compound; symmetry; case; method; remark; result; observed
hexagonal ZnSiN₂; P-6m2; -; DFT-LDA; -; "D(E) averaged from about 0.2 eV below to about 0.2 eV above EF 0.268 states/eV per atom; Fermi-surface average of vF 5.332 10⁵ m/s"; -
tetragonal SnIn₄Ag₂; I4mm; -; GGA-PBEsol; -; D(E) averaged from about 0.2 eV below to about 0.2 eV above EF 0.444 states/eV per atom; -
HfMoN2; P-3m1; -; r²SCAN; doubtful; D(E) averaged from about 0.2 eV below to about 0.2 eV above EF 0.241 states/eV per atom; -
tetragonal Hf₃BC₂; I4/mmm; P = 16 GPa; rev-vdW-DF2; -; D(E) averaged from about 0.2 eV below to about 0.2 eV above EF 0.258 states/eV per atom; -
CaF2-type Ga₂Pt; -; -; r²SCAN; -; "D(E) averaged from about 0.2 eV below to about 0.2 eV above EF 0.356 states/eV per atom; Fermi-surface average of vF 11.31 10⁵ m/s"; -
monoclinic TaW₂Si₃; Cm; -; WC; -; D(E) averaged from about 0.2 eV below to about 0.2 eV above EF 0.474 states/eV per atom; -
hexagonal CuO; P6₃mc; -; r²SCAN; -; "D(E) averaged from about 0.2 eV below to about 0.2 eV above EF 1.103 states/eV per atom; Fermi-surface average of vF 2.418 10⁵ m/s"; -
cubic AlCo₂Cr; Fm-3m; +0.5% equibiaxial strain in (111); GGA-PBEsol; -; "D(E) averaged from about 0.2 eV below to about 0.2 eV above EF 0.972 states/eV per atom; Fermi-surface average of vF 1.268 10⁵ m/s; spin polarization P close to the Fermi level 99.45 %; largest local magnetic moment (spin contribution) 1.500 μB; elastic strain energy 0.809 meV atom⁻¹; average in-plane stress (tensile positive) 2.355 GPa"; -
trigonal HgSiN₂; P3m1; -1.2% equibiaxial strain in (11-20); GGA-PBEsol; doubtful; D(E) averaged from about 0.2 eV below to about 0.2 eV above EF 0.068 states/eV per atom; -
orthorhombic Au₂SiPSb; Amm2; -; GGA-PBE; -; D(E) averaged from about 0.2 eV below to about 0.2 eV above EF 0.391 states/eV per atom; -
PbGe3; P3m1; on the lattice of SnGe3; DFT-LDA; -; D(E) averaged from about 0.2 eV below to about 0.2 eV above EF 0.100 states/eV per atom; -
rhombohedral Nb₂VZr₂N₅; R3m; -; r2SCAN+rVV10; doubtful; D(E) averaged from about 0.2 eV below to about 0.2 eV above EF 0.512 states/eV per atom; -
rhombohedral Al₂RuBiO₆; R3; -; AM05; -; "D(E) averaged from about 0.2 eV below to about 0.2 eV above EF 0.446 states/eV per atom; spin polarization P close to the Fermi level -92.07 %; largest local magnetic moment (spin contribution) 0.762 μB"; -
monoclinic BiAgPCl; Pm; P = 1.5 GPa; GGA-PBE; -; D(E) averaged from about 0.2 eV below to about 0.2 eV above EF 0.204 states/eV per atom; -
cubic SnNb₃; Pm-3m; -1.5% (111) biaxial strain, out-of-plane dimension fixed; PW91; -; "D(E) averaged from about 0.2 eV below to about 0.2 eV above EF 1.004 states/eV per atom; elastic strain energy 9.930 meV atom⁻¹; average in-plane stress (tensile positive) -6.137 GPa"; -
orthorhombic ZrHf₂Y; Pmm2; -; r²SCAN; -; "D(E) averaged from about 0.2 eV below to about 0.2 eV above EF 0.766 states/eV per atom; Fermi-surface average of vF 2.969 10⁵ m/s; Hill shear modulus 51.00 GPa; polycrystalline Young's modulus (Hill) 127.0 GPa; ν_VRH 0.244; longitudinal acoustic velocity (polycrystalline average) 4.077 km s⁻¹"; -
orthorhombic PtCoFe; Imm2; -; LAK; -; "D(E) averaged from about 0.2 eV below to about 0.2 eV above EF 0.678 states/eV per atom; Fermi-surface average of vF 3.807 10⁵ m/s; spin polarization P close to the Fermi level -64.50 %; largest local magnetic moment (spin contribution) 3.126 μB"; -
rhombohedral HgAc₄MgGe₂; R-3m; -; GGA-PBEsol; -; D(E) averaged from about 0.2 eV below to about 0.2 eV above EF 0.966 states/eV per atom; -
MgPb; P4/mmm; +3.6% biaxial strain in the (001) plane; DFT-LDA; -; "D(E) averaged from about 0.2 eV below to about 0.2 eV above EF 0.419 states/eV per atom; Fermi-surface average of vF 12.85 10⁵ m/s; average in-plane stress (tensile positive) 0.607 GPa"; -
hexagonal BiAg₂; P6/mmm; -; PBE+D3(BJ); -; "D(E) averaged from about 0.2 eV below to about 0.2 eV above EF 0.386 states/eV per atom; Fermi-surface average of vF 8.926 10⁵ m/s"; -
Al4P3As; R-3m; -; GGA-PBEsol; -; D(E) averaged from about 0.2 eV below to about 0.2 eV above EF 0.293 states/eV per atom; -
face-centered cubic Co; -; -; PW91; -; "D(E) averaged from about 0.2 eV below to about 0.2 eV above EF 1.187 states/eV per atom; Fermi-surface average of vF 3.714 10⁵ m/s; spin polarization P close to the Fermi level -73.84 %; largest local magnetic moment (spin contribution) 1.734 μB"; Co (cubic close-packed (fcc), nanocrystalline, Fm-3m): ordered moment 1.8 μB (film, 21.6 nm, for Co, 300 K, SQUID magnetometry)
monoclinic CoIrGeSi; P2₁; -; DFT-LDA; doubtful; D(E) averaged from about 0.2 eV below to about 0.2 eV above EF 0.267 states/eV per atom; -
hexagonal NbFeSe₄; P-6m2; -; r²SCAN; -; "D(E) averaged from about 0.2 eV below to about 0.2 eV above EF 0.503 states/eV per atom; spin polarization P close to the Fermi level -21.76 %; largest local magnetic moment (spin contribution) 2.419 μB"; -